Computed values

compound & symmetry & system & theory & remark & result & experiment \\
\hline
orthorhombic KNbO3 & - & (001) in-plane biaxial strain of -2.4% & DD-RSH-CAM & - & calculated band gap 4.54 eV & - \\
Ca3SbIBr2 & P4/mmm & - & HSE06 & - & formation energy -1.80 eV per atom & - \\
ZrAgGa & C2/m & - & r²SCAN & - & formation energy -0.35 eV per atom & - \\
B33 HfNi & Cmcm & - & HSE06 & doubtful: it includes the strain energy of another functional's geometry & formation energy -0.48 eV per atom & formation enthalpy = -96.6 kJ/mol (298 K, direct synthesis calorimetry) \\
LaPtSbO6 & P312 & -1.6% biaxial strain in the (0001) plane & HSE06 & - & calculated band gap 4.26 eV & - \\
CaBiPO6 & P312 & - & MACE-MPA-0 (machine-learned potential) & - & shear modulus (Hill average) 50.50 GPa; Young's modulus (Hill average) 130.6 GPa; elastic constant C11 248.0 GPa; elastic constant C12 124.3 GPa; elastic constant C13 51.02 GPa; elastic constant C33 111.5 GPa & - \\
AuIn5S4Se4 & P-42m & on the lattice of AgIn5S4Se4 & EV93 & - & calculated smallest direct gap 0.724 eV & - \\
CuPN2 & I-42d & +2.4% uniaxial strain along [001] & PBEsol & without LO-TO splitting & highest zone-center phonon frequency 963 cm⁻¹ & - \\
Ca4Zn & I4/m & - & r²SCAN & - & density 2.124 g/cm³; mean distance to the nearest neighbour 3.190 Å; lattice constant a 9.635 Å; lattice constant c 3.801 Å; mean distance from the Ca site to its 2 nearest neighbours 3.190 Å & - \\
AgInSb & Fmmm & - & LDA & - & density of states within about 0.2 eV of the Fermi level 0.426 states/eV per atom & - \\
Ga5AlAs6 & P3m1 & - & r2SCAN+D4 & - & volume 22.5 Å³ per atom & - \\
ordered Sr0.5Ca0.5AlSiO4F & C2 & - & SevenNet-0+D3(BJ) (machine-learned potential) & - & elastic Debye temperature 585.6 K & - \\
LaFeF6 & Fm-3m & - & HSE06 & - & lattice constant a 8.533 Å; density 3.301 g/cm³; mean distance to the nearest neighbour 1.985 Å; shortest distance from Fe to its first shell of neighbours 1.936 Å; longest distance from Fe to its first shell of neighbours 1.936 Å & - \\
TaTiMo2P4 & Amm2 & - & r²SCAN & - & formation energy -0.90 eV per atom & - \\
TiIrCoAl & F-43m & pressurized to 12 GPa & WC & - & mean Fermi velocity 3.283 10⁵ m/s; largest spin moment on one atom 0.866 μB & - \\
TiRh5 & Cmmm & uniaxial strain ∥ [001]: +2%, transverse dimensions constant & HSE06 & - & calculated band gap 0.00 eV & - \\